## TiSn3SSe7 in P3m1
PET-MAD-S 1.6+D3(BJ) (machine-learned potential) results
volume: 24.7 Å³ per atom

## diamond cubic tin
GFN1-xTB (tight binding) results
volume: 34.4 Å³ per atom
observed: volume 34.19 Å³/atom (diffraction)

## C5H3ClN2O2 in P1, pressure: 2 GPa
r2SCAN+D3(BJ) results
lattice constant a: 3.513 Å
lattice constant b: 5.651 Å
lattice constant c: 6.833 Å
density: 1.998 g/cm³
mean distance to the nearest neighbour: 1.224 Å
shortest distance from N to its first shell of neighbours: 1.224 Å
observed: C5H3ClN2O2 (P1): a = 3.76, b = 5.864, c = 7.019 Å (single crystal, 100 K, single-crystal X-ray diffraction, on the paper's own axes)

## L12 Mn3Ge in Pm-3m, biaxially strained by +1.6% in the (111) plane
LAK results
density of states within about 0.2 eV of the Fermi level: 0.947 states/eV per atom
mean Fermi velocity: 3.166 10⁵ m/s
spin polarisation near the Fermi level: -29.11 %
largest spin moment on one atom: 3.463 μB
observed: unstrained Mn3Ge (Pm-3m): ordered moment 0.87 μB (powder, for Mn, saturation magnetisation per Mn)

## B6PBi3Sb2 in P3m1
GAM results
remark: without LO-TO splitting
highest zone-center phonon frequency: 751 cm⁻¹

## Sr5S4Se in C2/m
r2SCAN results
calculated band gap: 2.79 eV

## SnZn7Se4Te4 in Pm
rev-vdW-DF2 results
density of states within about 0.4 eV of the Fermi level: 0.213 states/eV per atom

## Sn5STe4 in R-3m, pressure: 4 GPa
PET-OMat-S (machine-learned potential) results
volume: 28.7 Å³ per atom

## HfSnPtSe6 in R3, pressure: 4 GPa
HSE06+D3 results
change in volume: -11.35 %

## LiZrCoSi in F-43m
HSE06 results
mean electron effective mass: 1.20 electron masses

## TiCoRhSi in Cmmm, biaxially strained by -1% in the (001) plane
r2SCAN+rVV10 results
calculated band gap: 0.00 eV

## TiNb2In in P4_2/mmc
r2SCAN results
density: 7.838 g/cm³
mean distance to the nearest neighbour: 2.691 Å
lattice constant a: 5.243 Å
lattice constant c: 5.372 Å
mean distance from the In site to its 12 nearest neighbours: 2.955 Å

## vanadyl trifluoride (VOF3) in Aem2
MACE-MPA-0+D3(BJ) (machine-learned potential) results
volume: 13.8 Å³ per atom
observed: VOF3 (P21/c): volume 13.02 Å³/atom (183 K, diffraction)

## antifluorite Mg2Ge in Fm-3m
PBEsol+D3(BJ) results
remark: doubtful: the gap is so narrow that the bands may be crossed or inverted
calculated smallest direct gap: 1.275 eV
observed: smallest direct gap 1.64 eV

## Li3InSc8Ni4 in I4/mmm
r2SCAN results
volume: 18.9 Å³ per atom

## PbRhF6 in R-3, with the lattice vectors of SnRhF6
r2SCAN results
mean distance to the nearest neighbour: 1.984 Å
mean distance from the Pb site to its 6 nearest neighbours: 2.434 Å

## In2PAs in Pm, biaxially strained by +1% in the (100) plane
PBEsol results
volume: 27.1 Å³ per atom

## Sc2CuO4 in I4/mmm
r2SCAN results
volume: 10.6 Å³ per atom

## PbSrPBr in R3m
HSE06 results
calculated smallest direct gap: 1.992 eV

## KAuCdS2 in P2/c
r2SCAN results
hole mass (harmonic mean over directions): 0.948 m_e

## Sc2Ti2WAl3 in I-4m2
PET-OMat-S (machine-learned potential) results
lowest optical phonon at the zone centre (negative if imaginary): 102.8 cm⁻¹

## LaPdCuCd in R3m, with the lattice vectors of LaPdCuZn
WC results
calculated band gap: 0.00 eV

## WMo3S4Te4 in P-6m2, +0.75% shear strain between [11-20] and [1-100]
r2SCAN+D3(BJ) results
mean distance to the nearest neighbour: 2.563 Å
shortest distance from Mo to its first shell of neighbours: 2.438 Å
longest distance from Mo to its first shell of neighbours: 2.692 Å

## RbKMnF6 in F-43m, noncollinear tetrahedral spin configuration
HSE06 results
net magnetic moment: 0.00 μB per atom

## Ba2MgF6 in I4/mmm
PET-MAD-S 1.6 (machine-learned potential) results
shear modulus (Hill average): 38.50 GPa
Young's modulus (Hill average): 97.06 GPa
elastic constant C11: 138.6 GPa
elastic constant C12: 32.44 GPa
elastic constant C13: 42.95 GPa
elastic constant C33: 98.44 GPa

## NbMoSn2S8 in C2/m
MACE-MPA-0 (machine-learned potential) results
bulk modulus: 38 GPa

## HgAlNO in Pmma
LDA results
remark: doubtful: it includes the strain energy of another functional's geometry
formation energy: -1.38 eV per atom

## ScMnSnN in P-6m2
PBEsol results
net magnetic moment: 0.76 μB per atom

## FePdNi2N in P4/mmm
MACE-MPA-0 (machine-learned potential) results
formation energy: -0.08 eV per atom

## Cr2MoCu12 in I4/m
PET-OMat-S (machine-learned potential) results
elastic constant C44: 84.46 GPa
Poisson's ratio (Hill average): 0.342
longitudinal speed of sound in a polycrystal: 4.790 km/s
transverse speed of sound in a polycrystal: 2.347 km/s
elastic Debye temperature: 338.1 K

## CsRb2MnO4 in I-4
HSE06 results
volume: 23.6 Å³ per atom

## Fe4STe3 in P4mm, biaxially strained by +4.5% in the (001) plane
PBEsol+DMFT results
largest lasting moment of a d shell in the paramagnet: 1.857 μB
largest instantaneous moment of a d shell: 2.391 μB
mass enhancement of the quasiparticles: 3.792